Within SevenNet-0 (machine-learned potential), Y6ScAlN8 [C2/m, no. 12] is found to have a lowest optical phonon at the zone centre (negative if imaginary) of 27.45 cm⁻¹.
MgS [P63mc, no. 186] was studied in PET-MAD-S 1.6 (machine-learned potential), where its lowest optical phonon at the zone centre (negative if imaginary) equals 63.90 cm⁻¹.
AlB2-type HfB2 [P6/mmm] (at 12 GPa) was studied in PBEsol, where its lowest optical phonon at the zone centre (negative if imaginary) equals 477.8 cm⁻¹.
Al2Cu [P4/mmm, no. 123] was studied in PBE, where its lowest optical phonon at the zone centre (negative if imaginary) equals 132.4 cm⁻¹.
MgW [Cmmm, no. 65] (-1.5% biaxial strain in the (001) plane) was studied in PBEsol, where its lowest optical phonon at the zone centre (negative if imaginary) equals 112.0 cm⁻¹.
InGaB2N4 [P-42m, no. 111] was studied in PBE, where its lowest optical phonon at the zone centre (negative if imaginary) equals 174.8 cm⁻¹ and its mean electronic relative permittivity equals 6.506.
Pr2MgSnO6 [P4/mmm] was studied in MACE-MPA-0 (machine-learned potential), where its lowest optical phonon at the zone centre (negative if imaginary) equals -134.1 cm⁻¹.
Zn2SSe [P3m1] was studied in PBE, where its lowest optical phonon at the zone centre (negative if imaginary) equals 59.34 cm⁻¹ and its mean electronic relative permittivity equals 6.495.
GeZnSi2O6 [R3, no. 146] was studied in SevenNet-l3i5 (machine-learned potential) (remark: doubtful: it relaxed to a cell whose proportions differ from the given one's by over 8%), where its lowest optical phonon at the zone centre (negative if imaginary) equals 130.6 cm⁻¹.
GaScN2 [R3m, no. 160] was studied in PET-OMat-S (machine-learned potential), where its lowest optical phonon at the zone centre (negative if imaginary) equals 126.0 cm⁻¹.
NiCo2AgAl2 [P-4m2, no. 115] was studied in EAM (force field) (remark: doubtful: it relaxed to a cell whose proportions differ from the given one's by over 8%), where its lowest optical phonon at the zone centre (negative if imaginary) equals 39.89 cm⁻¹.
Within PBE+D3(BJ), MgZn6O7 [Imm2, no. 44] is found to have a lowest optical phonon at the zone centre (negative if imaginary) of 53.78 cm⁻¹.
GeSc4Te7 [P-3m1, no. 164] was studied in LDA, where its lowest optical phonon at the zone centre (negative if imaginary) equals 17.18 cm⁻¹.
Within PBE+D3(BJ), MoSeTe [P63mc, no. 186] (+1.6% biaxial strain in the (0001) plane, other dimensions held) is found to have a lowest optical phonon at the zone centre (negative if imaginary) of 28.77 cm⁻¹.
Within PBE, an isolated sheet of WMoS4 (+1% biaxial strain in its plane) is found to have a lowest optical phonon at the zone centre (negative if imaginary) of 138.8 cm⁻¹.
Within PET-MAD-S 1.6 (machine-learned potential), ZrBeSi [P63/mmc] (-2% biaxial strain in the (11-20) plane) is found to have a lowest optical phonon at the zone centre (negative if imaginary) of 187.6 cm⁻¹.
Within PBEsol, rutile GeO2 [P42/mnm, no. 136] (started as rutile) is found to have a lowest optical phonon at the zone centre (negative if imaginary) of 150.7 cm⁻¹, a mean electronic relative permittivity of 4.404 and a long-wavelength refractive index (mean over directions) of 2.099. Measurements on GeO2 (P42/mnm) find an electronic permittivity of 4.4 (along c) and a refractive index of 2.016 (crystalline, 6-coordinated Ge, at 589 nm, mean over crystal directions if anisotropic).
SnSi7 [R3, no. 146] (at 4.5 GPa) was studied in PET-OMat-S (machine-learned potential), where its lowest optical phonon at the zone centre (negative if imaginary) equals 74.98 cm⁻¹.
Ca2TiNbO6 [P4/mmm, no. 123] was studied in SevenNet-l3i5 (machine-learned potential), where its lowest optical phonon at the zone centre (negative if imaginary) equals -92.90 cm⁻¹.
SiGe [Cm, no. 8] (+1.6% biaxial strain in the (010) plane, other dimensions held) was studied in MACE-MPA-0 (machine-learned potential), where its lowest optical phonon at the zone centre (negative if imaginary) equals 101.5 cm⁻¹.
InGaSe2 [P63mc, no. 186] was studied in PBE+D3(BJ), where its lowest optical phonon at the zone centre (negative if imaginary) equals 17.74 cm⁻¹.
Within r2SCAN, GaP [R-3m, no. 166] is found to have a lowest optical phonon at the zone centre (negative if imaginary) of 77.00 cm⁻¹, a mean electronic relative permittivity of 10.97 and a long-wavelength refractive index (mean over directions) of 3.313. Experimentally, GaP (F-43m) has a refractive index of 3.45 (300 K). Experimentally, GaP (cubic, F-43m) has an electronic permittivity of 9.1.
1T-SnSe2 (+1.5% shear strain between [1-100] and [11-20]) was studied in MACE-MPA-0+D3(BJ) (machine-learned potential), where its lowest optical phonon at the zone centre (negative if imaginary) equals 116.7 cm⁻¹.
rhombohedral SbI3 was studied in PBE+D3(BJ), where its lowest optical phonon at the zone centre (negative if imaginary) equals 36.09 cm⁻¹, its mean electronic relative permittivity equals 7.598, its long-wavelength refractive index (mean over directions) equals 2.756 and its birefringence (extraordinary less ordinary index) equals -0.337. When it is measured, the electronic permittivity is 5.3 (in the basal plane), the refractive index is 2.78 (at 589 nm, 298 K) and the size of the birefringence is 0.46 (single crystal, at 700 nm, 295 K, uniaxial negative).
ZrTiO4 [I-4m2, no. 119] (+2% biaxial strain in the (001) plane) was studied in r2SCAN, where its lowest optical phonon at the zone centre (negative if imaginary) equals -223.3 cm⁻¹, its mean electronic relative permittivity equals 5.116, its long-wavelength refractive index (mean over directions) equals 2.262 and its birefringence (extraordinary less ordinary index) equals -0.115. In experiments on ZrTiO4 (Pbcn), the refractive index is 2.2 (film, at 500 nm).
NbC [P-6m2, no. 187] was studied in PBEsol, where its lowest optical phonon at the zone centre (negative if imaginary) equals 505.3 cm⁻¹.
Within PET-OMat-S (machine-learned potential), W2CrTeO12 [Imm2, no. 44] is found to have a lowest optical phonon at the zone centre (negative if imaginary) of -235.7 cm⁻¹.
Within BKS (force field), α-quartz SiO2 [P3121] (+2% biaxial strain in the (0001) plane, other dimensions held) is found to have a lowest optical phonon at the zone centre (negative if imaginary) of 157.9 cm⁻¹.
Within PBEsol, double perovskite Ba2MgWO6 (-0.8% biaxial strain in the (001) plane) is found to have a lowest optical phonon at the zone centre (negative if imaginary) of 115.8 cm⁻¹, a mean electronic relative permittivity of 4.622, a long-wavelength refractive index (mean over directions) of 2.150 and a birefringence (extraordinary less ordinary index) of 0.002.
Within MACE-MPA-0 (machine-learned potential), TlHg3O2 [Pmma, no. 51] (remark: doubtful: it relaxed to a cell whose proportions differ from the given one's by over 8%) is found to have a lowest optical phonon at the zone centre (negative if imaginary) of -211.2 cm⁻¹.
Within rigid-ion Morse (force field), Zn2SnGeO6 [R3] is found to have a lowest optical phonon at the zone centre (negative if imaginary) of 133.8 cm⁻¹.
Within EAM (force field), L10 NiCu [P4/mmm, no. 123] (-1.6% biaxial strain in the (001) plane) is found to have a lowest optical phonon at the zone centre (negative if imaginary) of 178.8 cm⁻¹.